crystal	space group	system	theory	remark	result	measured
C9H5N	P-1	at 4 GPa	HSE06+D3(BJ)	-	computed E$_{g}$ (direct) 3.705 eV	-
ScNiNS	P4/mmm	-	r2SCAN meta-GGA	-	reflectivity at 589 nm 44.66 %; refractive index at 589 nm 1.294; optical constant k at λ = 589 nm 2.022; refractive index at 193 nm 1.820; optical constant k at λ = 193 nm 1.502	-
BaPtSi$_{3}$	I4mm	ε$_{biax}$ = -1.5% in the (001) plane	revTPSS	-	D(E) averaged from about 0.2 eV below to about 0.2 eV above E$_{F}$ 0.314 states/eV per atom; strain energy per atom 5.214 meV/atom; average in-plane stress (tensile positive) -3.025 GPa	-
LuGaB$_{2}$O$_{6}$	R$\bar{3}$	-	MS2	-	directionally averaged hole effective mass (harmonic mean) 1.857 m0	-
D019 MoCo3	P63/mmc	+1% biaxial strain in the (0001) plane	mBEEF	-	D(E) averaged from about 0.2 eV below to about 0.2 eV above E$_{F}$ 0.708 states/eV per atom; spin polarization ratio near the Fermi energy 24.96 %; maximum local spin moment 0.686 μ_B	-
Ba$_{4}$BiTe$_{2}$I	I4/mmm	-	DFT (PBEsol)	-	softest optical mode frequency at q = 0 (negative if unstable) 37.05 cm^-1	-
ordered SnS$_{1.5}$Se$_{0.5}$	P3m1	-	r²SCAN+D3(BJ)	-	cell volume per atom 23.8 Å³/atom	-
Nb2Co8NiTi	P3m1	-	SevenNet-0 (machine-learned potential)	without LO-TO splitting	ω$_{max}$(Γ) 348 cm^-1	-
GaAl7As8	Pmm2	-	PET-OMAD-S (machine-learned potential)	-	ΔE$_{f}$ -0.41 eV atom⁻¹	-
Tl$_{2}$O$_{2}$ClBr	Pmm2	-	QSGW	-	computed E$_{g}$ (direct) 2.847 eV	-
Sr$_{4}$MgSe$_{5}$	I4/mmm	using the Sr$_{4}$MgS$_{5}$ cell parameters	OFR2	-	directionally averaged hole effective mass (harmonic mean) 0.471 m0	-
Pb$_{3}$Sn$_{3}$S$_{4}$Se$_{2}$	P3m1	-2% uniaxial deformation along [11$\bar{2}$0]	r²SCAN+SOC	-	uniaxial stress (tension positive) -0.952 GPa	-
Sr$_{2}$AuIn	Amm2	-	HSE06 hybrid DFT	-	softest optical mode frequency at q = 0 (negative if unstable) 62.07 cm^-1	-
BiI6InK2	R3, rhombohedral	-	DFT-LDA	-	electron effective mass 0.28 m0	-
tantalum trialuminide (TaAl$_{3}$)	Fm$\bar{3}$m	-	PBEsol+SOC	-	cell volume per atom 16.1 Å³/atom	TaAl3 (I4/mmm): volume 15.75 Å³/atom (293 K, diffraction)
Cr5Ge3C	P63/mcm	-	PET-OMat-S (machine-learned potential)	without LO-TO splitting	ω$_{max}$(Γ) 685 cm^-1	-
zincblende zinc(II) sulfide	-	-	rVV10	-	ΔE$_{f}$ -0.92 eV atom⁻¹	formation enthalpy -206 kJ/mol (298 K, thermochemical tables)
Ti4W5	I4/mmm	-	r²SCAN+SOC	-	D(E) averaged from about 0.2 eV below to about 0.2 eV above E$_{F}$ 1.155 states/eV per atom	-
Ca$_{3}$SrNb$_{2}$O$_{9}$	P$\bar{3}$m1	-	CHGNet 0.3.0 (machine-learned potential)	-	cell volume per atom 15.6 Å³/atom	-
Hf2V2CN3	Cmmm	-	PET-OMat-S (machine-learned potential)	-	softest optical mode frequency at q = 0 (negative if unstable) 126.2 cm^-1	-
barium metaniobate (BaNb$_{2}$O$_{6}$)	Pbcn	-	r2SCAN meta-GGA	-	cell volume per atom 14.7 Å³/atom	BaNb2O6 (P21/c): volume 13.86 Å³/atom (diffraction)
PtMnO$_{2}$	R$\bar{3}$m	using the PtCoO$_{2}$ cell parameters	DFT (PBEsol)	-	net magnetization 0.50 Bohr magnetons per atom	-
SrCu2O3	Cmmm	+3% uniaxial strain along [001]	PBEsol+DMFT	-	computed energy band gap 1.26 eV	-
Pb$_{2}$SnS$_{3}$	Amm2	-	HSE06 hybrid DFT	-	computed energy band gap 1.18 eV	-